Simulation summary

We ran r²SCAN on orthorhombic Be₂Ge₅N₈ [Pmn2₁] and found that its formation energy from the elements is -0.4 eV atom⁻¹. When ErBO3 [P-1] is calculated with PBE0, the εs is 13. Experimentally, YVO4 (I41/amd) has a thermal conductivity of 8.9 W/(m K) (in the basal plane, 295 K, quasi-one-dimensional flash method). We ran r²SCAN on wakefieldite (YVO₄) (temperature: 300) and found that its largest eigenvalue of κ_lat (r2SCAN, phonon BTE, T = 300 K) is 11.47 W/(m·K), its r2SCAN-BTE orientationally averaged lattice thermal conductivity at room temperature in the isotopically pure limit is 9.24 W/(m·K), its four-phonon contribution to the total scattering rate of heat-carrying phonons at room temperature (BTE, r2SCAN) is 7.8 %, its phonon mean free path at which the normalized cumulative κL reaches 0.5 (BTE with r2SCAN, T = 300 K) is 23.2 nm, its BTE-calculated LTC along the a axis at room temperature using r2SCAN is 8.10 W/(m·K) and its r2SCAN lattice thermal conductivity κL in the b direction at room temperature from the phonon Boltzmann equation is 8.10 W/(m·K). When tetragonal PbGe₄Si₃ [I4̄2m] is calculated with r2SCAN+rVV10, the incompressibility is 74 GPa. We ran r2SCAN+rVV10 on InSb2S4I [C2/m] (remark: without LO-TO splitting) and found that its highest optical phonon frequency at Γ is 295 cm⁻¹. When orthorhombic NiPd₂ZnAl₂ [Pmc2₁] is calculated with r²SCAN, the ωp,mid/ωp,max (principal values) is 0.91, the solar absorptance αs (flat surface) is 32 %, the visible light transmittance of a film 10 nm thick is 48 %, the Q_LSP (−ε′/ε″) at 800 nm is 2.09, the optical reflectance for 800 nm light is 82 % and the polarization contrast in reflectance at 800 nm is 7 points. When rhombohedral YSiTe₃ [R3̄] is calculated with r2SCAN+rVV10, the mean atomic volume is 33 Å3/atom. We ran r2SCAN+rVV10 on orthorhombic TeSeO₄ [Pmc2₁] and found that its net spin moment is 0.0 μB/atom. When monoclinic Cr₃Al₂Ge₄ [C2] (double counting: fixed, bands: r2scan, kelvin: 600) is calculated with r2SCAN+DMFT at 600 K with a fixed double counting, the relative resistivity variation (assumed scattering rate 1/τ → 0.1/τ) is 38 % and the κe(600 K) from paramagnetic DMFT is 5.1 W/(m·K). When monoclinic Sn(NH₃)Br₂ [Cm] is calculated with rev-vdW-DF2, the mass density is 3.69 g/cm³ and the E_hull (compound itself excluded from the hull) is -10 meV/atom. We ran HSE on hexagonal LiSm₃SnS₇ [P6₃] and found that its formation energy from the elements is -1.8 eV atom⁻¹. When hexagonal Hf₃TaBe₄Ge₄ [P6̄m2] is calculated with r²SCAN, the mean atomic volume is 14 Å3/atom. We ran r²SCAN on a (101̄4)-oriented surface of trigonal Sc₃Ni₂AuSnSb₂ [P3m1] (spin-unpolarized) (remark: may be polar) and found that its surface energy γ is 1.4 J/m². We ran r2SCAN+U on monoclinic LiMgCr(PO₄)₂ [Cm] and found that its mass density is 3.47 g/cm³ and its E_hull (compound itself excluded from the hull) is 16 meV/atom. We ran r²SCAN on cubic Co₂SiP₄ [Fd3̄m] and found that its theoretical electronic band gap is 0.0 eV. When cubic Mg₃NbNi₈Ga₃Ge [Pm3̄m] is calculated with r²SCAN, the formation energy from the elements is -0.3 eV atom⁻¹. We ran r²SCAN on cubic Y₄BS₃ [Pm3̄m] and found that its net spin moment is 0.0 μB/atom. When tetragonal ordered Ba₁.₅Sr₀.₅ScTaO₆ [P4₂/mcm] is calculated with r²SCAN, the mean atomic volume is 14 Å3/atom. We ran HSE on triclinic MgNb₆O₁₆ [P1] and found that its theoretical electronic band gap is 3.8 eV. When tetragonal BeCdSn₂P₄ [I4̄] is calculated with HSE, the theoretical electronic band gap is 1.6 eV. When Ag2Sn2Te3 [R-3m] is calculated with HSE06+D3, the theoretical smallest valence-to-conduction band separation at the same k-point is 0.71 eV, the mass density is 7.28 g/cm³ and the E_hull (compound itself excluded from the hull) is 25 meV/atom. We ran strained cells' levels (r2SCAN, without spin-orbit coupling) on cubic RhPTe [P2₁3] (temperature: 600, bands: hse06, carriers: electrons, doping: 21) and found that its deformation potential Ξ of the conduction band is 2.4 eV. When a (101̄5)-oriented surface of hexagonal Zr₃B₄N [P6̄m2] is calculated with r²SCAN, the surface energy γ is 2.7 J/m². We ran r2SCAN+rVV10 on rhombohedral Bi₁₇Te₂ [R3̄m] and found that its hyperbolic window width ΔE is 0.00 eV, its C* is 4, its lightness L* is 89, its a* (redness/greenness) is 1, its CIE 1976 colour parameter b* is -4 and its minimum plasma frequency over polarization directions is 1.61 eV.